With PBEsol, we obtain for ferrous pyrophosphate [C2/m, no. 12] a V/N of 10.9 Å3/atom. Experimentally, Fe2P2O7 (P21/c) has a volume of 10.37 Å³/atom (296 K, diffraction).
Calculations on C2H8FNOGe [P-1, no. 2] (at 4.5 gigapascals) with vdW-DF2 yield a V/N of 8.1 Å3/atom.
Calculations on Cd3Zn2Te5 [R3m] with WC yield a V/N of 32.1 Å3/atom.
With r²SCAN, we obtain for NbNi2 intermetallic [Fd-3m, no. 227] a V/N of 12.7 Å3/atom.
With AM05, we obtain for the vanadium gallium carbide V2GaC [P63/mmc, no. 194] a V/N of 11.6 Å3/atom.
With r²SCAN, we obtain for cubic double perovskite strontium aluminum niobate (-3% biaxial strain parallel to (001)) a V/N of 11.4 Å3/atom.
With PET-OMat-S (machine-learned potential), we obtain for the manganese nickel aluminum sulfide Mn2Ni3AlS8 [R-3m, no. 166] a V/N of 16.5 Å3/atom.
With SevenNet-0 (machine-learned potential), we obtain for Pd3Cu2In2 intermetallic [R-3m, no. 166] (-1% biaxial strain parallel to (0001)) a V/N of 16.2 Å3/atom.